According to PBEsol, tetragonal Li5Pd2Ga [#115] has a formation energy of -0.40 eV per atom.
At the derived from harmonic phonons (r²SCAN+U, with PBE+U's Born charges) level, rock-salt cobaltous oxide [#225] shows a harmonic heat capacity per volume at 298 K by r2SCAN+U of 3.57 MJ/(m³·K).
According to HSE06, orthorhombic Ag2GeS3 [#36] has a calculated least direct gap of 1.81 eV. In the lab, it shows a smallest direct gap of 2.13 eV (powder, UV-vis diffuse reflectance).
At the HSE06 level, tetragonal LiSbS2 [#92] shows a calculated least direct gap of 1.03 eV.
At the r2SCAN level, hexagonal CaPd5 [#191] shows a plasma energy in r2SCAN of 5.02 eV, a resistivity at 300 K of a square wire 8 nm wide in r2SCAN of 22.7 μΩ cm, a phonon-limited resistivity at 77 K by Ziman's formula in r2SCAN of 4.10 μΩ cm, a rise of the phonon-limited resistivity with temperature at 300 K in r2SCAN of 0.35 % per K, a Drude lifetime of the electrons at 300 K of 9.5 fs and a ratio of the highest to the lowest resistivity by direction in r2SCAN of 1.35.
At the an independent-particle absorption spectrum (r²SCAN, shifted to HSE06's gap) level, tetragonal zinc orthosilicate [#122] (gap: HSE06, wavelength: 589, thickness: 500) shows a calculated height of the onset of absorption above the band gap of 0.25 eV, a refractive index at 589 nm of 1.75 and a birefringence at 589 nm of 0.015. As measured, Zn2SiO4 (R-3) has a refractive index of 1.72. As measured, Zn2SiO4 (phase not stated) has a size of the birefringence of 0.009 (at 589 nm, biaxial form).
At the r2SCAN level, NaCu4S4 [P-3m1] shows a density of 4.45 g/cm³, an energy above competing phases of 9 meV/atom and a states at Fermi level of 0.25 per eV per atom.
At the HSE06 level, cubic digold sulfide [#224] shows a calculated band gap of 2.81 eV.
At the r²SCAN+rVV10 level, triclinic Y6RuI10 [#2] shows a formation energy of -1.40 eV per atom.
According to r²SCAN, of the electrons alone, at long wavelengths, orthorhombic CsTaB2O6 [#31] has a refractive index of 1.792 and a birefringence of 0.022.
At the r2SCAN level, orthorhombic ZrNb2ON4 [#63] shows a formation energy of -1.66 eV per atom.
At the PBEsol level, CaIn5Sn2 [P4/mmm] shows a logarithmic mean energy of the phonons that couple of 6.0 meV, a London penetration depth without defects of 40 nm, a coherence length without defects of 118 nm, a spread of the superconducting gap over the Fermi surface of 27 % and a product of λ and the phonons' mean square energy of 75 meV².
At the r²SCAN+U level, kotoite-type manganese orthoborate shows a density of 4.06 g/cm³ and an energy above competing phases of -13 meV/atom. When it is measured, the density is 3.98 g/cm³ (jimboite).
According to HSE06, 2H-MoSe2 [P63/mmc] has a calculated least direct gap of 1.72 eV. Experiment gives MoSe2 (P63/mmc) a smallest direct gap of 1.54 eV (spectroscopic ellipsometry).
According to r²SCAN+rVV10, Hf2BCl2 [R-3m] has a formation energy of -1.62 eV per atom.
At the r2SCAN level, orthorhombic cerium monosilicide [#62] (remark: the magnetic order is undecided) shows a net magnetic moment of 0.00 μB per atom. Experiment gives it a saturation moment per atom of 0.875 μB (orthorhombic FeB-type, single crystal).
At the r²SCAN with independent particles and HSE06's gap, at long wavelengths level, SnO [Pmc21] (gap: HSE06, wavelength: 589, thickness: 500) shows a long-wave refractive index by independent particles of 2.58 and a long-wave birefringence by independent particles of 0.214. In the lab, SnO (P4/nmm) shows a refractive index of 2.78 (at 589 nm).
According to r²SCAN+rVV10, orthorhombic ScTeBr [#59] has a density-of-states mass of the electrons of 2.31 mₑ, an electron mass in the lightest direction of 1.01 mₑ, an electron mass in the heaviest direction of 2.18 mₑ, an electrons' distance to the next band at their edge of 0.00 eV, a density-of-states mass of the holes of 0.97 mₑ and a hole mass in the lightest direction of 0.19 mₑ.
At the r2SCAN level, hexagonal NbVAs [#189] shows a formation energy of -0.61 eV per atom.
At the rev-vdW-DF2 level, trigonal ScSCl [#156] shows a density of 2.71 g/cm³.
According to time-dependent LDA, pyrite ferrous disulfide has a main peak of electron energy loss by TDDFT of 25.2 eV.
At the r²SCAN, at 0 K, by one route level, SrCa2C3S [P21] shows a spontaneous polarisation of 3.6 μC/cm².
According to PBEsol, rhombohedral (H3O)LiSO4 [#146] has a largest longitudinal piezoelectric stress coefficient of 0.19 C/m², a largest longitudinal piezoelectric strain coefficient of 6.9 pC/N, a largest longitudinal piezoelectric voltage coefficient of 201.9 mV m/N, a largest piezoelectric shear coefficient of 18.6 pC/N, a hydrostatic piezoelectric coefficient of 5.6 pC/N and a largest coupling of a longitudinal thickness vibration of 4.0 %.
At the r²SCAN+rVV10 level, monoclinic Ga2OSe2 [#8] shows a hole mass in the heaviest direction of 4.54 mₑ, a holes' distance to the next band at their edge of 0.16 eV, an electrons' least distance to the next band, among the states near their edge of 0.94 eV, a holes' least distance to the next band, among the states near their edge of 0.13 eV and a mean electron mass within the layers of 0.15 mₑ.